formula & symmetry & functional & result & lab value \\
\hline
tetragonal Au7 In3 Pt2 & P4/mmm & r2SCAN meta-GGA & density 16.42 g/cm³; energy above competing phases 41 meV/atom; cohesive energy 3.75 eV/atom; states at Fermi level 0.19 per eV per atom & - \\
tetragonal Cu2 Fe2 O9 Sr4 & P4/mmm & r2SCAN+rVV10 & density 5.52 g/cm³; cohesive energy 5.22 eV/atom & - \\
D03 Fe3Al & - & r2SCAN meta-GGA & formation energy -0.1 eV/atom & formation enthalpy -78 kJ/mol (assessed experimental data) \\
CrNbF6 & P-1 & r2SCAN+U & largest atomic moment 3.12 μB; magnetisation 0.00 T; lead of parallel spins over the best other order -2 meV per magnetic atom & - \\
CuZnMn3O8 & Cm & DFT (PBE) & largest atomic moment 2.39 μB; magnetisation 0.00 T; lead of parallel spins over the best other order -5 meV per magnetic atom & - \\
tetragonal Co2 Ge2 La1 & I4/mmm & r2SCAN meta-GGA & net magnetic moment 0.0 μB/atom & - \\
rhombohedral F6 Fe1 Li1 Mg1 & R3 & r2SCAN+U & formation energy -3.1 eV/atom & - \\
tetragonal Sb2 U1 & P4/nmm & r2SCAN meta-GGA & formation energy -0.6 eV/atom & formation enthalpy -176 kJ/mol, or -0.607 eV per atom (at 298 K, from a table of recommended values) \\